Calculated properties

rhombohedral Zr3C2 [R-3m, #166]; DFT (r2SCAN); shear modulus of elasticity 68 GPa; Young's modulus 176 GPa
monoclinic Ga2AlAsSe3 [Cm, #8]; DFT (r2SCAN); shear modulus of elasticity 28 GPa; Young's modulus 69 GPa
V2B3 [Cmcm]; r²SCAN+rVV10; shear modulus of elasticity 257 GPa; Young's modulus 598 GPa
rhombohedral ErZrN2 [R-3m, #166]; DFT (r2SCAN); shear modulus of elasticity 164 GPa; Young's modulus 397 GPa
Y5CuS4 [C2/m]; DFT (r2SCAN); shear modulus of elasticity 51 GPa; Young's modulus 128 GPa
tetragonal YRu2P2 [I4/mmm, #139]; DFT (r2SCAN); shear modulus of elasticity 107 GPa; Young's modulus 267 GPa
Er4GeTe3 [Cmmm]; r²SCAN+rVV10; shear modulus of elasticity 42 GPa; Young's modulus 106 GPa
ScTi2N2 [R-3m]; DFT (r2SCAN); shear modulus of elasticity 103 GPa; Young's modulus 263 GPa
orthorhombic Cd2SiO4 (cadmium orthosilicate) [Pnma, #62]; r²SCAN+rVV10; shear modulus of elasticity 17 GPa; Young's modulus 48 GPa
cubic zinc telluride; r²SCAN+rVV10; shear modulus of elasticity 25 GPa; Young's modulus 65 GPa [experiment: shear modulus 23.4 GPa, Young's modulus 61.1 GPa]
triclinic Sr16CuCo7Te8O48 [P-1, #2]; r²SCAN+U; shear modulus of elasticity 48 GPa; Young's modulus 130 GPa
orthorhombic VRhP [Pnma, #62]; DFT (r2SCAN); shear modulus of elasticity 110 GPa; Young's modulus 280 GPa